B3N2P (Imm2, No. 44) by GFN1-xTB (tight binding) (remark: doubtful) → hole mass (harmonic mean over directions) 0.475 m_e
ordered Ta0.75Nb0.25N (C2, No. 5), +3.38% shear deformation between [010] and [100] by rev-vdW-DF2 → calculated smallest direct gap 0.762 eV
ZrN (P63/mmc) by r²SCAN → volume 12.1 Å³ per atom [experimental value: ZrN (Fm-3m): volume = 11.99 Å³/atom (diffraction)]
WNbTe4 (P-6m2), at 4 GPa by r2SCAN+rVV10 → density of states within about 0.2 eV of the Fermi level 0.524 states/eV per atom
Li2NbBiO6 (R3, No. 146) by GGA-PBE → volume 12.3 Å³ per atom
Cd3Hg3S4Se2 (Cm, No. 8), under uniaxial strain of -0.8% in the [100] direction by GGA-PBEsol → lattice constant a 21.71 Å, lattice constant b 4.222 Å, lattice constant c 6.858 Å, density 6.475 g/cm³, mean distance to the nearest neighbour 2.550 Å, shortest distance from Se to its first shell of neighbours 2.616 Å
Hf3O (R-3c, No. 167) by PW91 (remark: doubtful: it includes the strain energy of another functional's geometry) → energy of formation -1.41 eV per atom
1T-hafnium diselenide (P-3m1, No. 164), under uniaxial strain of +0.8% in the [11-20] direction by PBE+D3(BJ) → calculated smallest direct gap 1.328 eV [experimental value: unstrained HfSe2 (1T, P-3m1): smallest direct gap = 2.02 eV (reflectivity)]
LiMg6InO8 (P4/mmm), +1.5% biaxial strain in the (110) plane by GGA-PBE (remark: doubtful) → hole mass (harmonic mean over directions) 1.481 m_e
Nb2WMoS8 (P3m1, No. 156), biaxial ε_∥ = +1%, (0001) plane by LDA (remark: doubtful) → density of states within about 0.4 eV of the Fermi level 0.356 states/eV per atom
WMoO4 (P-6m2) by GGA-PBEsol (remark: doubtful: it includes the strain energy of another functional's geometry) → energy of formation -2.01 eV per atom
SrCaTi2O6 (Imm2, No. 44) by rSCAN (remark: doubtful: it includes the strain energy of another functional's geometry) → energy of formation -3.47 eV per atom
MnAu (Pm-3m, No. 221), cell parameters taken from MnZn by LDA (VWN) → density of states within about 0.4 eV of the Fermi level 0.649 states/eV per atom, largest spin moment on one atom 3.380 μB [experimental value: unstrained MnAu (distorted CsCl type, P4/mmm): ordered moment = 3.5 μB (for Mn)]
praseodymium oxychloride (P4/nmm, No. 129), biaxial ε_∥ = +3%, (001) plane by SevenNet-0 (machine-learned potential) → volume 19.9 Å³ per atom [experimental value: unstrained PrOCl (P4/nmm): volume = 18.63 Å³/atom (diffraction)]
In3Ga5Se6S2 (P3m1), -1% biaxial strain in the (0001) plane by r2SCAN+D3(BJ) → volume 25.2 Å³ per atom
AgBiSCl2 (Cmcm, No. 63) by PBE+D3(BJ) → calculated smallest direct gap 1.120 eV
OsRh3B8 (Amm2, No. 38) by rev-vdW-DF2 → density of states within about 0.4 eV of the Fermi level 0.408 states/eV per atom
Hf2P (P-62m, No. 189), biaxial ε_∥ = +1.5%, (0001) plane by GGA-PBEsol → density of states within about 0.2 eV of the Fermi level 0.817 states/eV per atom, energy relative to the unstrained cell 6.968 meV/atom, mean in-plane stress, positive in tension 3.509 GPa
B2 PdAl (Pm-3m, No. 221) by GGA-PBE → energy of formation -0.85 eV per atom [experimental value: PdAl (phase not stated): formation enthalpy = -39 kcal/mol, or -0.846 eV/atom (298 K)]
Pb2ZrSnO6 (Pmm2, No. 25), +1.5% uniaxial deformation along [100], cell otherwise fixed by r²SCAN → mean distance to the nearest neighbour 2.116 Å, shortest distance from Zr to its first shell of neighbours 2.038 Å, longest distance from Zr to its first shell of neighbours 2.161 Å
AuLiTe4 (P2/c, No. 13) by mBJ → hole mass (harmonic mean over directions) 0.467 m_e
PbCdTe2 (P3m1, No. 156) by GGA-PBEsol → volume 39.2 Å³ per atom
GaTaO4 (Cmc21) by SevenNet-l3i5 (machine-learned potential) → energy of formation -2.24 eV per atom
Sn2GeS3 (P-3m1, No. 164) by GGA-PBEsol → volume 22.6 Å³ per atom
chalcopyrite zinc germanium arsenide (I-42d, No. 122) by GGA-PBE → volume 23.8 Å³ per atom [experimental value: volume = 22.40 Å³/atom (diffraction)]
InGaAlP3 (P3m1, No. 156) by RPBE+SOC → mean electron mass 0.12 electron masses
KBa2V2O7 (I4mm, No. 107) by PBE+U → volume 14.1 Å³ per atom
CsLi3Gd2Te5 (Cmcm, No. 63) by PBE+U → volume 32.4 Å³ per atom
wurtzite cadmium selenide (P63mc, No. 186) by GGA-PBE → density 5.325 g/cm³, mean distance to the nearest neighbour 2.685 Å, lattice constant a 4.387 Å, lattice constant c 7.160 Å, mean distance from the Se site to its 4 nearest neighbours 2.686 Å [experimental value: density = 5.66 g/cm³, a = 6.05 Å]
KInSn2O6 (I-42m, No. 121), pressure: 4 GPa by GGA-PBE → lattice constant a 5.613 Å, lattice constant c 8.123 Å, density 6.324 g/cm³, mean distance to the nearest neighbour 2.144 Å, mean distance from the Sn site to its 6 nearest neighbours 2.077 Å
Co2PdNi3 (P3m1, No. 156), biaxial ε_∥ = -4.5%, (0001) plane by PET-OMat-S (machine-learned potential) → volume 10.9 Å³ per atom
AlB2P3 (Cmcm, No. 63) by rev-vdW-DF2 (remark: doubtful) → lattice constant c 6.779 Å